DFT (PBEsol) predicts that B1 ZrN ((110) in-plane biaxial strain of +0.8%) has an electron-phonon coupling constant λ of 0.705 and an electrons' mean free path at 300 K of 5.825 nm. When unstrained ZrN (Fm-3m) is measured, the electron–phonon coupling constant is 0.6266 (by McMillan's formula).
r2SCAN meta-GGA predicts that PdAuNiSn2 [P3m1, no. 156] ((10-10) in-plane biaxial strain of +0.5%) has a lowest optical phonon at the zone centre (negative if imaginary) of 55.99 cm⁻¹.
r2SCAN meta-GGA gives MgBeGe2As4 [I-4] a hole mass (harmonic mean over directions) of 0.213 m_e.
DFT (PBEsol) gives K2AcSbS4 [P2/m, no. 10] a bulk modulus of 40 GPa.
HSE06 hybrid DFT gives CaSnAs2O8 [C2/m, no. 12] (in the unit cell of CaSnP2O8) a calculated smallest direct gap of 4.808 eV.
DFT (PBEsol) predicts that LiO2Cl [Cmcm, no. 63] has a shear modulus (Hill average) of 13.35 GPa, a Young's modulus (Hill average) of 33.95 GPa, a Poisson's ratio (Hill average) of 0.271, a longitudinal speed of sound in a polycrystal of 4.405 km/s and a transverse speed of sound in a polycrystal of 2.468 km/s.
Stillinger-Weber (force field) predicts that Cd2Hg3STe4 [Cm, no. 8] (uniaxial strain ∥ [010]: -1.6%) has a volume of 31.6 Å³/atom.
HISS predicts that Ca3GeS4 [Pmm2, no. 25] has a calculated band gap of 1.80 eV.